With PBEsol, we obtain for YSc2N3 (P21/m) a formation energy of -1.98 eV per atom. With PBE+D3(BJ), we obtain for bismuth telluride (Bi2Te) (P4/nmm) (under an applied pressure of 2 GPa) a lattice constant a of 3.864 Å, a lattice constant c of 11.58 Å, a density of 10.48 g/cm³, a mean distance to the nearest neighbour of 3.216 Å, a shortest distance from Te to its first shell of neighbours of 3.179 Å and a longest distance from Te to its first shell of neighbours of 3.179 Å. With PBE+D3, we obtain for Na4CTe6O (P-62m) a density of states within about 0.4 eV of the Fermi level of 0.452 states/eV per atom. Calculations on zinc-blende GaN (F-43m) with LDA yield a volume of 11.2 Å³ per atom. In experiments on GaN (P63mc), the volume is 11.52 Å³/atom (diffraction). Calculations on elemental silver (Fm-3m) (+2% axial strain along [001] at fixed cross-section) with SCC-DFTB (tight binding) yield a computed band gap of 0.00 eV. Measurements on unstrained Ag (Fm-3m) find a band gap of 0 eV (a metal, no gap). With revPBE, we obtain for barium calcium osmium oxide (Ba2CaOsO6) (Fm-3m) (ε_biax = +2.25% in the (111) plane) a magnetic moment of 0.20 μB per atom. Calculations on tin molybdenum selenide (SnMoSe4) (P3m1) with r2SCAN (remark: doubtful: it includes the strain energy of another functional's geometry) yield a formation energy of -0.35 eV per atom. With r²SCAN+rVV10, we obtain for As2TaNb3Ge4Sb2 (I4mm) a density of states within about 0.4 eV of the Fermi level of 0.243 states/eV per atom. Calculations on hafnium(IV) selenide (P63/mmc) with optB88-vdW (remark: doubtful) yield a density of states within about 0.2 eV of the Fermi level of 0.105 states/eV per atom. Calculations on scandium gallium oxide (ScGa3O6) (R3) with MACE-MPA-0 (machine-learned potential) yield a lowest optical phonon at the zone centre (negative if imaginary) of 148.0 cm⁻¹. With PBEsol, we obtain for PdZnAl6 intermetallic (Pmmm) (-3% axial strain along [100] at fixed cross-section) a mean distance to the nearest neighbour of 2.691 Å, a shortest distance from Pd to its first shell of neighbours of 2.661 Å and a longest distance from Pd to its first shell of neighbours of 2.798 Å. With HSE06@PBE, we obtain for hexagonal lanthanum(III) chloride (ε_biax = +1.2% in the (0001) plane) a computed band gap of 6.49 eV. Measurements on unstrained LaCl3 (P63/m) find a band gap of 7.0 eV. With PET-OMat-S (machine-learned potential), we obtain for cesium copper fluoride (Cs2CuF6) (Fm-3m) (ε_biax = -3% in the (001) plane) an energy relative to the unstrained cell of 0.454 meV/atom and a mean in-plane stress, positive in tension of -0.353 GPa. Calculations on Ge7Sn (P3m1) (+2% biaxial strain in the (0001) plane) with PBEsol yield a strain normal to the (0001) plane of -0.840 %. Calculations on MoOs2Al intermetallic (Fm-3m) with PBE yield a lowest optical phonon at the zone centre (negative if imaginary) of 173.3 cm⁻¹. Calculations on Ir5NiGe3Si3 (Imm2) (on the lattice of Co5NiGe3Si3) with WC yield a density of states within about 0.4 eV of the Fermi level of 0.519 states/eV per atom. With WC, we obtain for IrPt (R-3m) (+3% biaxial strain in the (10-10) plane, other dimensions held) a density of states within about 0.2 eV of the Fermi level of 1.521 states/eV per atom and a mean Fermi velocity of 4.305 10⁵ m/s. Calculations on a 2D sheet of Cr4S3OBr4 (biaxially strained in plane by +2%) with HSE03 (remark: doubtful: the step to a band edge, which was taken from another method's bands, may not hold here) yield an ionization energy of 6.93 eV. With PBE+D3(BJ), we obtain for Ga2TeSe (P-3m1) (+2.4% biaxial strain in the (0001) plane) a lattice constant a of 4.028 Å, a lattice constant c of 32.02 Å, a density of 5.109 g/cm³, a mean distance to the nearest neighbour of 2.533 Å, a shortest distance from Te to its first shell of neighbours of 2.663 Å and a longest distance from Te to its first shell of neighbours of 2.666 Å. With PBE, we obtain for a 2D sheet of indium gallium selenide (InGaSe3) (uniaxially strained in-plane by -2%, normal to a shortest lattice vector) a mean distance to the nearest neighbour of 2.513 Å, a height between the outermost atoms of 6.566 Å, a shortest distance from Ga to its first shell of neighbours of 2.359 Å, a longest distance from Ga to its first shell of neighbours of 2.545 Å and a transverse strain in the plane of 0.730 %. Calculations on PbSiCSn (Pmm2) with PET-OMat-S (machine-learned potential) yield a volume of 24.8 Å³ per atom. With HSE06@PBE, we obtain for Ag3AsSe3 (R3c) (at 4.5 GPa) a computed smallest direct gap of 1.633 eV. With PBE+D3(BJ), we obtain for elemental selenium (P3121) an elastic constant C33 of 98.71 GPa and an elastic constant C44 of 37.21 GPa. When it is measured, the C33 is 74.1 GPa and the C44 is 18.3 GPa (at room temperature, on a single crystal). With r2SCAN, we obtain for sodium mercury phosphide (Na4HgP2) (R-3m) (remark: doubtful: it includes the strain energy of another functional's geometry) a formation energy of -0.47 eV per atom.